crystal & space group & case & method & remark & volume [Å³/atom] & lab value \\
\hline
Cr$_{4}$ZrSe$_{8}$ & P-3m1 & no spin & GGA-PBEsol & - & 17.6 & - \\
Cu$_{3}$TaS$_{3}$Te & R3m & - & DFT-LDA & - & 20.4 & - \\
HfZr$_{2}$S$_{2}$Te$_{3}$Se & P1 & Cm order with 44% unlike pairs & r2SCAN+D3(BJ) & - & 27.8 & - \\
SrB$_{2}$O$_{3}$F$_{2}$ & P31m & - & SevenNet-0 (machine-learned potential) & - & 10.4 & - \\
PbHfO$_{3}$ (lead hafnate) & R-3 & - & r²SCAN & - & 17.1 & PbHfO3 (Pbam): volume 14.12 Å³/atom (diffraction) \\
rock-salt indium monoselenide & Fm-3m & - & HSE & - & 25.1 & - \\
GaAl$_{3}$SbAs$_{3}$ & P3m1 & - & GGA-PBEsol & - & 24.4 & - \\
Ge$_{7}$S$_{2}$SeTe$_{4}$ & R3m & +0.8% biaxial strain in the (0001) plane & GGA-PBEsol & - & 23.7 & - \\
Y$_{5}$Ge$_{2}$O$_{12}$ & C2/m & -2.4% uniaxial strain along [100] & GGA-PBEsol & - & 12.4 & - \\
TiIr & P4/mmm & -2.4% uniaxial strain along [001] & HSE12s+SOC & - & 14.5 & unstrained TiIr (P4/mmm): volume 14.74 Å³/atom (diffraction) \\
SnCu3O4 & Fmm2 & - & MACE-MPA-0 (machine-learned potential) & - & 12.9 & - \\
Zn$_{6}$S$_{2}$Te$_{3}$Se & P1 & at 4 GPa & GGA-PBEsol & - & 22.5 & - \\
ordered ScSn$_{0.75}$Ge$_{0.25}$ & Pmm2 & -1% uniaxial strain along [001] & GGA-PBEsol & - & 21.7 & - \\
Mg2PbZnS4 & Pm & - & HSE & - & 23.9 & - \\
alpha-krypton difluoride & - & - & HSE06+D3 & - & 20.0 & - \\
ordered Ta$_{1.5}$Nb$_{0.5}$Mo & I4/mmm & +1% biaxial strain in the (001) plane & MACE-MPA-0 (machine-learned potential) & - & 17.5 & - \\
C$_{6}$F$_{4}$I$_{2}$ & P2$_{1}$/c & at 1.5 GPa & rVV10 & - & 15.9 & C6F4I2 (P21/c) at ambient pressure: volume 17.39 Å³/atom (180 K, diffraction) \\
AuGe4GaSb4 & P2 & at 3 GPa & PET-MAD-S 1.6 (machine-learned potential) & doubtful: this method may have relaxed the cell to another structure than the given one & 23.4 & - \\
Nb3VO10 & P1 & -0.8% biaxial strain in the (001) plane & r²SCAN & - & 11.5 & - \\
InGeP & P3m1 & - & r²SCAN & - & 24.8 & - \\
Co$_{4}$Pt$_{3}$Mn$_{2}$ & C2/m & - & r²SCAN & - & 13.4 & - \\
ordered Sn$_{0.5}$Si$_{0.5}$P & I-42d & - & optB88-vdW & - & 22.7 & - \\
TiNiAl$_{4}$ & P2/c & - & GGA-PBEsol & - & 14.5 & - \\
Nb$_{2}$Ru$_{5}$Ir & Pmmm & - & r²SCAN & - & 14.6 & - \\
Nb$_{2}$Mn$_{3}$Al & Cmmm & - & r²SCAN & - & 15.2 & - \\
TaPd & P4/nmm & +3% biaxial strain in the (001) plane & OFR2 & - & 16.6 & - \\
Ti$_{2}$Co$_{3}$Al & P4/mmm & - & PET-OMat-S (machine-learned potential) & - & 12.8 & - \\
C4H7I2NTe2 & Cc & +3.6% uniaxial strain along [001] & GGA-PBEsol & - & 16.9 & - \\
CsKMg$_{2}$BiSb & Aem2 & - & GGA-PBEsol & - & 34.8 & - \\
Mo & Im-3m & -2.4% uniaxial strain along [001] & PET-MAD-S 1.6 (machine-learned potential) & - & 15.6 & unstrained Mo (Im-3m): volume 15.59 Å³/atom (diffraction) \\
Ti$_{2}$W$_{2}$CoAl$_{7}$ & Imm2 & - & SevenNet-l3i5 (machine-learned potential) & - & 14.8 & - \\
La5SbBi4 & I4/m & -1% uniaxial strain along [001] & r²SCAN & - & 36.3 & - \\